Task: estimate the PET-OMAD-S (machine-learned potential) result for C15 TiCr₂ (at 4 GPa).
Answer: cell volume per atom 12.7 A^3/atom
When TiCr2 (P63/mmc) at ambient pressure is measured, the volume is 14.05 Å³/atom (diffraction).